Calculated properties

Task: estimate the r2SCAN meta-GGA result for In3ZnPt2La3 (P-62m, no. 189).
Answer: density of states at the Fermi energy including spin-orbit interaction 0.38 per eV per atom

Task: estimate the r2SCAN meta-GGA result for Mo4Sm2O15 (P-1, no. 2).
Answer: conduction-band effective mass 22.00 m_e

Task: estimate the r2SCAN meta-GGA result for ZnIr2RuMg2Y3 (Amm2, no. 38).
Answer: bulk modulus B_0 102 GPa

Q: What does r2SCAN meta-GGA give for Sr4F9 (I4/mmm)?
A: The fully spin-polarised energy range at the top of the valence band is 0.03 eV and the energy separation between the spin-up and spin-down conduction band minima is 7.35 eV.

Task: estimate the r2SCAN meta-GGA result for K4P4O12·2H2O (P-1, no. 2).
Answer: atomic volume 14.2 Å3/atom
Measurements on it find a volume of 14.23 Å³/atom (diffraction).

Q: What does r2SCAN meta-GGA give for Pt2Nb (Immm, no. 71)?
A: The heat of formation is -0.77 eV/atom.

Q: What does r2SCAN meta-GGA give for AgRu4Y5 (P4/mmm, no. 123)?
A: The first-neighbor distance r(Y–Ru) is 2.88 Å and the first-neighbor distance r(Y–Ag) is 3.16 Å.

Q: What does r2SCAN meta-GGA give for Hf2Fe2Ir2ZnAl (P-4m2)?
A: The atomic volume is 15.1 Å3/atom.

Task: estimate the r2SCAN+rVV10 result for CsAlP2Se6S (C2).
Answer: conduction-band effective mass 0.70 m_e

Task: estimate the r2SCAN meta-GGA result for the 193Ir Mössbauer parameters of IrCuNa2F7 (Imma, no. 74).
Answer: chemical isomer shift of Ir relative to iridium metal -2.79 mm/s

Q: What does r2SCAN meta-GGA give for AuRh8La3 (R-3m, no. 166)?
A: The ⟨V_Bader⟩(La) is 20.1 Å³, the ⟨V_Bader⟩(Rh) is 17.5 Å³ and the ⟨V_Bader⟩(Au) is 21.1 Å³.

Task: estimate the r2SCAN+U result for CaAg2CuF6 (P21/c).
Answer: average Ag Bader charge 0.78 e, average Ca Bader charge 1.67 e, average Cu Bader charge 1.45 e and average F Bader charge -0.78 e

Q: What does r2SCAN+rVV10 give for CsGdBeTe3 (Cmcm)?
A: The hole effective mass along [100] is 0.20 m_e, the hole eff. mass (c direction) is 2.4 m_e and the b-axis hole effective mass is 3.0 m_e.

Q: What does r2SCAN meta-GGA give for GaAuHf4C2 (P-6m2, no. 187)?
A: The reflectivity (450 nm) is 39 %, the reflectivity (550 nm) is 46 %, the reflectivity (633 nm) is 45 % and the reflectivity (650 nm) is 46 %.

Task: estimate the r2SCAN meta-GGA result for Ga4ZnCu3La2 (P-4m2, no. 115).
Answer: L* value 77, CIE 1976 a* coordinate 0.00, b* 2 and chroma C* 2

Q: What does r2SCAN+SOC give for C13H12N4O2S2 (P-1, no. 2)?
A: The bandgap (r2SCAN, SOC included) is 3.08 eV.